Computed values

According to DFT-r2SCAN, tantalum incorporated on the zirconium sublattice (Ta_{Zr}) in ordered Zr0.5Ti0.5Si2 [F222] (1 in 6) has a unit-cell edge length a of 4.929 angstrom, a unit-cell edge length b of 8.459 angstrom, a lattice constant c of 8.728 angstrom, an average of the 10 shortest interatomic distances from the doping site of 2.713 angstrom and a volume change per atom of -1.298 %.
According to DFT-PBE, a (001) film of Ag2Al3 (about 10 Å thick (on the ordered crystal's own axes)) has a unit-cell edge length a of 3.953 angstrom, a unit-cell edge length b of 8.736 angstrom, an average nearest-neighbor distance ⟨d_NN⟩ of 2.677 angstrom and a z_max − z_min of the atomic positions of 8.266 angstrom.
According to DFT-PBEsol, oxygen incorporated on the nitrogen sublattice (O_{N}) in HfN2W [P-6m2] (1 in 18) has a unit-cell edge length a of 2.956 angstrom, a lattice constant c of 5.629 angstrom, an average of the 6 shortest interatomic distances from the doping site of 2.286 angstrom and a volume change per atom of 0.295 %.
At the DFT-PBEsol level, 4H-CSi shows a unit-cell edge length a of 3.080 angstrom and a lattice constant c of 10.08 angstrom. As measured, it has a = 3.073, c = 10.05 Å (4H).
At the DFT-PBEsol level, antimony incorporated on the silicon sublattice (Sb_{Si}) in ordered RuGe0.25Si0.75 [R3] (1 in 12) shows a unit-cell edge length a of 6.723 angstrom, a lattice constant c of 8.299 angstrom, an average of the 13 shortest interatomic distances from the doping site of 2.808 angstrom and a volume change per atom of 2.218 %.
According to DFT-PBE, NiRuSi2Zr [I-4m2] has a unit-cell edge length a of 3.837 angstrom and a lattice constant c of 9.981 angstrom.
At the DFT-PBEsol level, TiNb3Ru6Al2 [P-3m1] shows a unit-cell edge length a of 4.337 angstrom, a lattice constant c of 10.67 angstrom, a density ρ of 9.432 g/cm^3, an average nearest-neighbor distance ⟨d_NN⟩ of 2.646 angstrom and a minimum interatomic distance of 2.636 angstrom.
At the DFT-PBEsol level, B1 NSc shows a unit-cell edge length a of 4.465 angstrom, a density ρ of 4.399 g/cm^3, an average nearest-neighbor distance ⟨d_NN⟩ of 2.233 angstrom and a minimum interatomic distance of 2.233 angstrom. Experimentally, NSc (Fm-3m) has a = 4.44 Å (diffraction) and a density of 4.298 g/cm³ (X-ray).